DFT (r2SCAN) run on HfAlC2 (P4/mmm), -2.4% uniaxial strain along [001] finished: atomic volume = 11.3 Å³ per atom
DFT (r2SCAN) run on Ca6S5 (C2/m, #12) finished: atomic volume = 25.0 Å³ per atom
optPBE-vdW run on SrRh2B2N (I4/mmm), at 2.5 GPa finished: atomic volume = 12.7 Å³ per atom
PET-OMat-S (machine-learned potential) run on Nb5VMo2 (C2, #5) finished: atomic volume = 17.0 Å³ per atom
BEEF-vdW run on HfTiPtSe6 (P3m1, #156) finished: atomic volume = 25.6 Å³ per atom
hybrid DFT (HSE06) run on cubic silicon hexaboride finished: atomic volume = 9.9 Å³ per atom [experiment: volume = 10.06 Å³/atom (diffraction)]
r2SCAN+rVV10 run on NbRhCu4 (F-43m, #216) finished: atomic volume = 12.5 Å³ per atom
r2SCAN+SOC run on ZrRhPdAu (Pmmm, #47) finished: atomic volume = 16.2 Å³ per atom
DFT (PBEsol) run on MnFeSn2 (Fm-3m) finished: atomic volume = 16.0 Å³ per atom
DFT (LDA) run on Hf2RhAu3 (P4mm, #99) finished: atomic volume = 17.0 Å³ per atom
LDA+U run on Gd3ScO (Pm-3m, #221), +2.4% biaxial strain in the (001) plane (remark: not the ground state) finished: atomic volume = 22.6 Å³ per atom
DFT (PBEsol) run on thorium oxide (Fm-3m, #225), -2.25% uniaxial strain along [111] finished: atomic volume = 14.2 Å³ per atom [experiment: unstrained ThO2 (Fm-3m): volume = 14.63 Å³/atom (diffraction)]
DFT (r2SCAN) run on Cu3In (I4/mmm, #139) finished: atomic volume = 13.8 Å³ per atom
BEEF-vdW run on Ta2PdSi2 (Immm, #71) finished: atomic volume = 15.3 Å³ per atom
DFT (r2SCAN) run on MgCu2O4 (I41/a, #88) finished: atomic volume = 9.6 Å³ per atom
PET-MAD-S 1.6 (machine-learned potential) run on AuSn (I4/mmm) finished: atomic volume = 23.5 Å³ per atom [experiment: AuSn (P63/mmc): volume = 22.35 Å³/atom (diffraction)]
MACE-MPA-0 (machine-learned potential) run on Ba2CuO3 (Immm, #71), +1.5% biaxial strain in the (001) plane finished: atomic volume = 17.9 Å³ per atom
DFT (r2SCAN) run on Ti2Ge5C7 (R3m, #160), +1.2% biaxial strain in the (0001) plane finished: atomic volume = 12.5 Å³ per atom
rVV10 run on ordered SnS1.25Se0.75 (P3m1, #156) finished: atomic volume = 24.9 Å³ per atom
HISS run on TaAlCu4 (F-43m, #216) finished: atomic volume = 13.3 Å³ per atom
r2SCAN+rVV10 run on TlTeH (P-1, #2), -0.8% biaxial strain in the (100) plane finished: atomic volume = 29.3 Å³ per atom
hybrid DFT (HSE06) run on SrMg2Sb2 (I4/mmm, #139) finished: atomic volume = 29.3 Å³ per atom [experiment: SrMg2Sb2 (P-3m1): volume = 29.96 Å³/atom (diffraction)]
DFT (r2SCAN) run on idealized high-cristobalite gallium orthophosphate finished: atomic volume = 18.7 Å³ per atom [experiment: GaPO4 (P3121): volume = 12.74 Å³/atom (293 K, diffraction)]
hybrid DFT (HSE06) run on BaCu2InS4 (I222) finished: atomic volume = 22.4 Å³ per atom